Task: estimate the r2SCAN+U with independent particles and r2SCAN+U's gap, at 589 nm result for rock-salt cobalt(II) oxide (#225) (structure optimized with r2SCAN+U).
Answer: refractive index 2.38 and birefringence 0.0394
As measured, it has a refractive index of 2.33 (B1, at 589 nm).

Q: What does HSEsol give for eulytine (bismuth orthosilicate)?
A: The volume is 14.1 Å³ per atom.
Experiment gives it a volume of 14.38 Å³/atom (diffraction).

Task: estimate the RPBE result for rock-salt potassium hydride.
Answer: volume 25.0 Å³ per atom
Measurements on it find a volume of 23.15 Å³/atom (diffraction).

Task: estimate the r2SCAN+D3 result for gamma-Ni<sub>31</sub>Si<sub>12</sub>.
Answer: spin moment of Ni 0.00 μB

Q: What does vdW-DF3-opt2 give for D022 titanium trialuminide?
A: The energy of formation is -0.40 eV per atom.
As measured, it has a formation enthalpy of -142.26 kJ/mol, or -0.36861 eV/atom (298 K).

Q: What does r2SCAN+D4 give for uranium diboride (UB<sub>2</sub>) (#191)?
A: The spin moment of U is 0.99 μB.

Task: estimate the r2SCAN+rVV10 result for CaC2-type barium carbide.
Answer: cohesive energy 5.96 eV per atom

Q: What does PBE give for PbAlO(BO3) (Pnma)?
A: The calculated band gap is 3.10 eV.

Q: What does PBE+D3 give for Cu4O3 (I41/amd) (remark: in its own antiferromagnetic order)?
A: The net moment is 0.00 μB per atom.

Q: What does HSE06 give for orthorhombic lithium copper vanadate (remark: in its own antiferromagnetic order)?
A: The net moment is 0.00 μB per atom.
In the lab, LiCuVO4 (Imma) shows a saturation moment per atom of 0.1643 μB (single crystal, in a saturating field, along c, 1.3 K, pulsed-field magnetisation).

Q: What does HSE06 give for orthorhombic palladium disulfide (cell and ions relaxed in r2SCAN+rVV10)?
A: The calculated band gap is 0.87 eV.
Experimentally, it has a band gap of 0.7 eV.

Q: What does LAK give for orpiment (arsenic trisulfide)?
A: The volume is 26.9 Å³ per atom.
In experiments on it, the volume is 23.14 Å³/atom (diffraction).

Q: What does LAK give for Eu3In2P4 (Pnnm)?
A: The energy of formation is -0.99 eV per atom.

Task: estimate the r2SCAN+D4 result for wurtzite magnesium telluride (#186).
Answer: energy of formation -1.06 eV per atom
When it is measured, the formation enthalpy is -209.3 kJ/mol (wurtzite, 298 K).

Q: What does r2SCAN0 give for Ba<sub>2</sub>YGaTe<sub>5</sub> (#36) (cell and ions relaxed in r2SCAN+rVV10)?
A: The calculated least direct gap is 1.88 eV.
When it is measured, the band gap is 1.08 eV (powder, diffuse reflectance).

Q: What does B3LYP give for filled skutterudite CeFe4P12 (Im-3)?
A: The energy of formation is -0.35 eV per atom.

Q: What does MS2 give for pyrochlore ytterbium titanate?
A: The isotropic shear modulus is 107 GPa, the isotropic Young's modulus is 272 GPa, the isotropic Poisson's ratio is 0.271, the elastic constant C11 is 355 GPa, the elastic constant C12 is 120 GPa and the elastic constant C13 is 120 GPa.

Q: What does PBE0 give for BaLa<sub>2</sub>In<sub>2</sub>Se<sub>7</sub> (#55) (cell and ions relaxed in r2SCAN+rVV10)?
A: The calculated band gap is 2.16 eV.

Q: What does vdW-DF-cx give for trippkeite (copper(II) metaarsenite)?
A: The bulk modulus is 34 GPa.

Task: estimate the OFR2 result for rock-salt zirconium carbide (#225).
Answer: isotropic shear modulus 172 GPa, isotropic Young's modulus 414 GPa, isotropic Poisson's ratio 0.202, elastic constant C11 490 GPa, elastic constant C12 102 GPa and elastic constant C13 102 GPa
Experimentally, it has a shear modulus of 172 GPa (single crystal, 298 K), a Young's modulus of 402 GPa, a Poisson's ratio of 0.19 (cubic), a C11 of 472 GPa (cubic, single crystal, 298 K) and a C12 of 100 GPa (roughly, at room temperature, from phonon dispersion curves).

Task: estimate the PBE result for Ni3Si (Pm-3m).
Answer: net moment 0.00 μB per atom

Q: What does r2SCANh give for KI (Fm-3m)?
A: The electronic permittivity is 2.69.
As measured, KI (Fm-3m) has an electronic permittivity of 2.68 (rock salt).

Q: What does r2SCAN0 give for FeCr2O4 (Fd-3m)?
A: The isotropic shear modulus is 72.3 GPa, the isotropic Young's modulus is 194 GPa, the isotropic Poisson's ratio is 0.344, the elastic constant C11 is 270 GPa, the elastic constant C12 is 177 GPa and the elastic constant C13 is 177 GPa.
In experiments on it, the shear modulus is 104.9 GPa (chromite, spinel, single crystal, 298 K), the C11 is 322.5 GPa (chromite, single crystal, 298 K) and the C12 is 143.7 GPa (chromite, single crystal, 298 K).

Task: estimate the BEEF-vdW result for D022 tantalum trialuminide (#139).
Answer: lattice constant a 3.856 Å and lattice constant c 8.554 Å
In experiments on it, a = 3.84, c = 8.56 Å (DO22).

Task: estimate the revPBE result for Lu2O3 (Ia-3).
Answer: lattice constant a 10.514 Å
In experiments on it, a = 10.391 Å.

Q: What does BLYP give for magnesium metasilicate ilmenite?
A: The energy of formation is -2.74 eV per atom.
Experiment gives it a formation enthalpy of -1490 kJ/mol (ilmenite, 298 K).

Q: What does BLYP give for cubic double perovskite barium zinc tungstate?
A: The electronic permittivity is 4.81.

Task: estimate the vdW-DF3-opt2 result for CsGdCdSe<sub>3</sub> (#63).
Answer: spin moment of Gd 6.88 μB

Q: What does r2SCAN, Reuss's bound at 300 K give for hexagonal close-packed ruthenium?
A: The bulk modulus is 328 GPa.
When it is measured, the bulk modulus is 320.8 GPa (298 K, isothermal).

Task: estimate the HSEsol result for chalcopyrite copper indium telluride.
Answer: lattice constant a 6.170 Å and lattice constant c 12.372 Å
As measured, it has a = 6.193, c = 12.423 Å (polycrystal, powder XRD).

Task: estimate the PBE result for TmIn3 (Pm-3m).
Answer: energy of formation -0.37 eV per atom

Task: estimate the revPBE result for CsCeCdSe<sub>3</sub> (#63).
Answer: spin moment of Ce 1.01 μB